| compound | symmetry | method | remark | result | experiment |
|---|---|---|---|---|---|
| HfZrNi | Fmmm | DFT (r2SCAN) | - | width of the hyperbolic range of photon energy 0.00 eV; chroma C* 5; lightness L* 82; redness a* 1; yellowness b* 5; least plasma energy over polarisations 2.62 eV | - |
| CaMg7Pd | P312 | DFT (r2SCAN) | - | net moment 0.0 μB per atom | - |
| LuRh3 | Pm-3m | r2SCAN+rVV10, for the best-conducting or the mean polarisation | - | energy of the lowest plasmon for the best-conducting or the mean polarisation 3.22 eV | - |
| Tl2PbSe3 | I4/mmm | DFT (r2SCAN) | - | net moment 0.0 μB per atom | - |
| Ca2Zn2Br | P63/mmc | r2SCAN+rVV10 | - | density 3.81 g/cm³; energy above competing phases 12 meV/atom; cohesive energy 2.72 eV/atom; states at Fermi level 0.41 per eV per atom | - |
| Bi2Ti3Sb2O12 | R3 | G0W0@r2SCAN (with r2SCAN's spin-orbit coupling added) | - | calculated least direct gap by G0W0 with spin-orbit coupling 3.84 eV; calculated excess of the least direct gap over the band gap by G0W0 with spin-orbit coupling 0.08 eV | - |
| Ta2MoC3 | P63/mmc | DFT (r2SCAN) | - | density 12.64 g/cm³; energy above competing phases 68 meV/atom; cohesive energy 7.84 eV/atom; states at Fermi level 0.27 per eV per atom | - |
| Cs2Tl2V2O7 | P3m1 | DFT (r2SCAN) | - | mean electron mass 5.67 electron masses | - |
| Rb2TaNbO6 | C2/m | DFT (r2SCAN) | - | net moment 0.0 μB per atom | - |
| PbFCl-type BaHCl | - | rev-vdW-DF2 | - | density 4.22 g/cm³; energy above competing phases -43 meV/atom | density = 4.08 g/cm³ (PbClF type, 298 K) |
| chalcopyrite-type AgFeS2 | - | r2SCAN+rVV10 | - | volume 20 Å³ per atom | volume = 20.04 Å³/atom (diffraction) |
| ZrO(CO3) | Amm2 | r2SCAN+rVV10 | without LO-TO splitting | top optical phonon 1537 cm⁻¹ | - |
| GeCl2 | Pnma | hybrid DFT (HSE06) | - | calculated band gap 3.9 eV | - |
| KAlBr4 | I41/a | DFT (r2SCAN) | - | energy of formation -1.6 eV per atom | - |
| Ba2HfO4 | I4/mmm | DFT (r2SCAN) | - | mean electron mass 0.56 electron masses | - |
| Ca2LaPd2 | R-3 | DFT (r2SCAN) | - | density 5.30 g/cm³; energy above competing phases 22 meV/atom; cohesive energy 3.90 eV/atom; states at Fermi level 0.66 per eV per atom | - |